Computed values

Task: estimate the PBEsol result for V3Ag [Cmmm, no. 65].
Answer: transverse sound velocity v_t of the polycrystalline aggregate 2.529 km s⁻¹ and Debye temperature Θ_D from the average sound velocity 353.0 K

Q: What does vdW-DF3-opt1 give for RbCdP [P6_3/mmc, no. 194] (at the lattice parameters of KCdP)?
A: The calculated smallest direct gap is 0.409 eV.

Task: estimate the PBEsol result for SrZnOS [P63mc].
Answer: ε_s 10.7

Task: estimate the HSE06 result for Ca3HgF8 [Pm-3m, no. 221] (remark: doubtful: it includes the strain energy of another functional's geometry).
Answer: alloy formation enthalpy from the Fm-3m parent compounds CaF2 and HgF2 0.378 meV atom⁻¹

Task: estimate the r2SCAN result for SiSSe [I2_12_12_1, no. 24].
Answer: theoretical density 3.159 g/cm3, avg. NN distance r_NN 2.190 Å, unit cell dimension a 5.617 Å, b-axis lattice constant 5.823 Å, c 8.944 Å and mean distance d_avg of the 4 nearest atoms from the Si site 2.212 Å
As measured, SiSSe (phase not stated) has a density of 2.67 g/cm³ (orthorhombic, shock-synthesised, X-ray density).

Task: estimate the GAM result for ordered Mg0.6Zn0.4O [R-3m, no. 166] (+1.6% (0001) biaxial strain, out-of-plane dimension fixed).
Answer: calculated smallest direct gap 2.648 eV

Q: What does BEEF-vdW give for ordered Cd0.75Zn0.25S0.25Te0.75 [P3m1, no. 156] (remark: doubtful: the gap is so narrow that the bands may be inverted)?
A: The harmonic mean of the directional hole effective masses is 0.139 m0.

Task: estimate the PBEsol result for Ba4SbI4Cl [Immm, no. 71].
Answer: transverse sound velocity v_t of the polycrystalline aggregate 1.402 km s⁻¹ and Debye temperature Θ_D from the average sound velocity 132.3 K

Q: What does HISS give for SbRh3 [Pm-3m, no. 221] ((001) plane strained biaxially by +1.2%) (remark: without LO-TO splitting)?
A: The highest phonon wavenumber at q = 0 (without LO–TO splitting) is 254 cm-1.

Q: What does MACE-MPA-0 (machine-learned potential) give for Ba2SnBiO6 [Fm-3m, no. 225]?
A: The mean atomic volume is 16.0 Å³/atom.

Task: estimate the HSE12s result for Cu2GeS3 [P31m, no. 157].
Answer: density of states within about 0.4 eV of the Fermi energy 0.130 states/eV per atom

Q: What does rVV10 give for Zr3SeS5 [R3, no. 146] ((0001) plane strained biaxially by -1%) (remark: without LO-TO splitting)?
A: The highest phonon wavenumber at q = 0 (without LO–TO splitting) is 312 cm-1.

Task: estimate the r2SCAN result for TiTaAgAl5 [P4/mmm, no. 123].
Answer: calculated electronic band gap 0.00 eV

Task: estimate the HSE06 result for Nb2Ni [I4/mcm].
Answer: heat of formation -0.12 eV atom⁻¹

Task: estimate the PET-MAD-S 1.6 (machine-learned potential) result for AlB2-type HfB2 (+2.25% (10-10) biaxial strain, out-of-plane dimension fixed) (remark: without LO-TO splitting).
Answer: highest phonon wavenumber at q = 0 (without LO–TO splitting) 750 cm-1

Q: What does LDA give for BaCa2Zn [P4/mmm, no. 123]?
A: The heat of formation is -0.04 eV atom⁻¹.

Task: estimate the MS-PBEl result for TiTaRe2Mo4 [R-3m, no. 166].
Answer: density of states within about 0.2 eV of the Fermi energy 0.417 states/eV per atom

Task: estimate the HSE06 result for TiMo4AlC2 [P-6m2, no. 187] (at the lattice parameters of TiNb4AlC2).
Answer: calculated electronic band gap 0.00 eV

Q: What does PBEsol give for Rh [R-3m, no. 166]?
A: The mean atomic volume is 13.5 Å³/atom.
When Rh (Fm-3m) is measured, the volume is 13.75 Å³/atom (diffraction).

Q: What does PBEsol give for VRh2Ir [Ama2, no. 40]?
A: The heat of formation is -0.45 eV atom⁻¹.

Task: estimate the HISS+SOC result for HfPtGa [P6_3/mmc, no. 194] (remark: doubtful: it relaxed to a cell whose proportions differ from the given one's by over 8%).
Answer: density of states within about 0.2 eV of the Fermi energy 0.497 states/eV per atom

Task: estimate the r2SCAN result for Pb3Si4 [R-3m, no. 166].
Answer: density of states within about 0.4 eV of the Fermi energy 0.112 states/eV per atom

Task: estimate the PET-OMAD-S (machine-learned potential) result for LiYPtSn [F-43m, no. 216].
Answer: longitudinal sound speed in the polycrystalline material 4.137 km s⁻¹, transverse sound velocity v_t of the polycrystalline aggregate 2.213 km s⁻¹ and Debye temperature Θ_D from the average sound velocity 278.4 K

Task: estimate the r2SCAN result for InGeTe2 [R-3m, no. 166] (-0.5% [1-100] uniaxial strain).
Answer: unit cell dimension a 4.293 Å, c 21.20 Å, theoretical density 6.495 g/cm3, avg. NN distance r_NN 3.021 Å, shortest Te–neighbor distance in the first coordination shell 2.997 Å and maximum distance from Te to its first-shell neighbors 3.099 Å

Task: estimate the PET-MAD-S 1.6 (machine-learned potential) result for Na4BaAs2 [R-3m, no. 166].
Answer: heat of formation -0.77 eV atom⁻¹

Q: What does r2SCAN give for LiCu2P2 [I4/mmm, no. 139]?
A: The mean atomic volume is 14.1 Å³/atom.
In the lab, it shows a volume of 14.43 Å³/atom (diffraction).

Q: What does PBEsol give for CuGaSe2 [P6_3/mmc, no. 194]?
A: The B_0 is 60 GPa.
In the lab, CuGaSe2 (chalcopyrite, I-42d) shows a bulk modulus of 71 GPa.

Task: estimate the PBEsol result for Fe2AlGe [Fm-3m, no. 225].
Answer: mean atomic volume 11.3 Å³/atom

Q: What does r²SCAN+D3(BJ) give for WV2S5Te [Cm]?
A: The mean atomic volume is 19.0 Å³/atom.

Task: estimate the HISS result for CoAgTe4 [P2/m] (at 1 GPa).
Answer: density of states within about 0.2 eV of the Fermi energy 0.256 states/eV per atom

Task: estimate the optB88-vdW result for Y2CuAl [P4/mmm, no. 123].
Answer: density of states within about 0.2 eV of the Fermi energy 0.716 states/eV per atom and avg. Fermi velocity v_F 3.280 10⁵ m/s

Q: What does HSE06 give for Hg2Zn4TeSSe4 [C2, no. 5] (under +2.4% shear between [100] and [010])?
A: The calculated smallest direct gap is 1.258 eV, the E_strained − E_unstrained is 1.500 meV atom⁻¹ and the tangential stress is 0.786 GPa.